Computed values

compound; space group; case; method; remark; result; observed
AsNbO4; Pmn21; uniaxial strain ∥ [001]: +2.4%; PBE+D3(BJ); -; "lattice parameter a 3.929 Å; b-axis length 7.259 Å; lattice constant c 6.386 Å; crystal density 4.227 g cm⁻³; mean nearest-neighbour (NN) spacing 1.855 Å; shortest O–X distance (X in the first shell) 1.758 Å"; -
Ge2VSbSe5; P3m1; -; r2SCAN+rVV10; -; "electronic density of states near the Fermi level (within about 0.2 eV) 0.325 states/eV per atom; spin polarization near E_F 91.35 %; largest single-site spin moment (m_max) 2.164 μB"; -
rock salt PbSe; Fm-3m; -; GW (G₀W₀@PBE); -; calculated energy band gap 0.78 eV; band gap 0.28 eV (direct)
InAlN2; P3m1; under biaxial strain of +0.5% in the (0001) plane; MACE-MPA-0 (machine-learned potential); -; "strain energy E_s 0.588 meV per atom; average in-plane normal stress (+ tensile, − compressive) 1.412 GPa"; -
YbMg2Bi2; P-3m1; +2.4% biaxial strain in the (0001) plane; SevenNet-0 (machine-learned potential); -; lowest Γ-point phonon frequency excluding acoustic modes (imaginary reported as negative) 45.94 cm⁻¹; -
WPb2; P6222; under biaxial strain of -1% in the (0001) plane; PET-MAD-S 1.6 (machine-learned potential); -; "strain energy E_s 2.371 meV per atom; average in-plane normal stress (+ tensile, − compressive) -1.764 GPa"; -
CaCu3Sn4O12; Im-3; -; PBEsol; -; largest single-site spin moment (m_max) 0.565 μB; -
Ta2O5; Cmmm; uniaxially strained by +2.4% along [010], zero transverse strain; PBEsol; -; "strain energy E_s 8.984 meV per atom; uniaxial tensile stress (negative in compression) 8.721 GPa"; -
HfTi2TaSi8; Pm; -; rVV10; doubtful: it includes the strain energy of another functional's geometry; enthalpy of formation -0.35 eV/atom; -
YAlO3; R-3c; at 2 gigapascals; GW (G₀W₀@PBEsol); -; calculated min. direct gap 7.303 eV; -
Pt2As; P4/nmm; -; PBE; -; "crystal density 14.95 g cm⁻³; mean nearest-neighbour (NN) spacing 2.567 Å; lattice parameter a 3.752 Å; lattice constant c 7.338 Å; mean distance d_avg of the 9 nearest atoms from the As site 2.943 Å"; -
MgTi4O8; R-3m; under biaxial strain of +1.5% in the (0001) plane; GFN1-xTB (tight binding); -; "electronic density of states near the Fermi level (within about 0.4 eV) 0.645 states/eV per atom; strain energy E_s 3.217 meV per atom; average in-plane normal stress (+ tensile, − compressive) 3.351 GPa"; -
Zn6S2SeTe3; Cm; -; PBEsol; -; enthalpy of formation -0.47 eV/atom; -
Hg3SeTe2; P3m1; -; PET-OMAD-S (machine-learned potential); -; "C44 10.13 GPa; ν (Hill average) 0.373; speed of sound (longitudinal, polycrystalline) 2.719 km/s; v_t (polycrystal) 1.223 km/s; Debye temperature from elastic constants 128.4 K"; -
Pt2GeSi; P21; -; PBEsol; doubtful: it includes the strain energy of another functional's geometry; enthalpy of formation -0.45 eV/atom; -
fluorite-type SrCl2; -; -; HSE06; -; calculated min. direct gap 6.786 eV; band gap 7.5 eV
zinc-blende InSb; F-43m; -; PBE+D4; without LO-TO splitting; highest-frequency Γ mode without LO–TO splitting 175 cm⁻¹; highest zone-centre phonon 179.6 cm⁻¹ (zincblende, 300 K, polarized micro-Raman)
rock-salt VH; Fm-3m; -; MS2; doubtful: it includes the strain energy of another functional's geometry; enthalpy of formation -0.20 eV/atom; -
BaTiO3; Amm2; -; HSE06; -; calculated energy band gap 3.65 eV; BaTiO3 (tetragonal, P4mm): band gap 3.3 eV
Ag2SnCl6; P4/mnc; -; LDA; -; reciprocal of the direction-averaged inverse hole effective mass 2.391 m₀; -
Ir2Ni6TaSi3; Pm; -; PET-OMat-S (machine-learned potential); -; enthalpy of formation -0.45 eV/atom; -
fluorite-type PtAl2; Fm-3m; +1% biaxial strain in the (001) plane; PBEsol+SOC; -; "electronic density of states near the Fermi level (within about 0.2 eV) 0.396 states/eV per atom; mean carrier speed at the Fermi energy 9.369 10⁵ m/s"; -
EuSrO2; P2/m; uniaxial strain ∥ [001]: +1.2%; PBE; -; "electronic density of states near the Fermi level (within about 0.4 eV) 0.542 states/eV per atom; spin polarization near E_F 81.63 %; largest single-site spin moment (m_max) 6.590 μB; strain energy E_s 1.034 meV per atom; uniaxial tensile stress (negative in compression) 1.664 GPa"; -
MgZnGa4O8; F-43m; -; MACE-MPA-0 (machine-learned potential); -; "isotropic shear modulus μ (Hill approximation) 72.30 GPa; VRH-averaged elastic modulus E 189.1 GPa; C11 222.2 GPa; C12 134.2 GPa; C44 100.8 GPa; ν (Hill average) 0.307"; -